Calculated properties

When Co2Ni2Nb2O9 (P-3c1) is calculated with PBE+U, the largest spin moment on one atom is 2.690 μB. When Zn6S5Se (P3m1) is calculated with PBEsol, the static dielectric constant is 9.2. When NbZr2O6 (P-3m1) is calculated with r²SCAN, the volume is 10.7 Å³ per atom. Experiment gives TiSi2 (Fddd) a volume of 14.14 Å³/atom (diffraction). When TiSi2 (Fm-3m) is calculated with AM05, the volume is 16.8 Å³ per atom. We ran LDA on CaSrTi2O6 (Amm2) (-3% biaxial strain in the (001) plane) and found that its hole mass (harmonic mean over directions) is 1.264 m_e, its energy relative to the unstrained cell is 26.46 meV/atom and its mean in-plane stress, positive in tension is -12.88 GPa. We ran PBE on LiSbSe2 (Cm) and found that its density is 4.850 g/cm³, its mean distance to the nearest neighbour is 2.657 Å, its lattice constant a is 5.785 Å, its lattice constant b is 5.725 Å, its lattice constant c is 5.930 Å and its β of the conventional cell is 92.05 °. In the lab, AlP (F-43m) shows a smallest direct gap of 3.62 eV (experimental value from Madelung's handbook). We ran PBE on zinc-blende AlP and found that its calculated smallest direct gap is 3.061 eV. When CsTlFBr (P4mm) is calculated with PET-MAD-S 1.6 (machine-learned potential), the elastic constant C44 is 1.56 GPa. When NbTa (Cmmm) is calculated with LAK, the volume is 19.1 Å³ per atom. When WCrGe2Si2 (Amm2) (-1% biaxial strain in the (100) plane) is calculated with MACE-MPA-0 (machine-learned potential), the volume is 13.6 Å³ per atom. We ran optB88-vdW on WReS4 (P-6m2) (at 1.5 GPa) and found that its density of states within about 0.2 eV of the Fermi level is 0.633 states/eV per atom. We ran LDA on GeF2 (P212121) (-4.5% biaxial strain in the (100) plane, other dimensions held) (remark: doubtful) and found that its electron effective mass is 1.14 electron masses.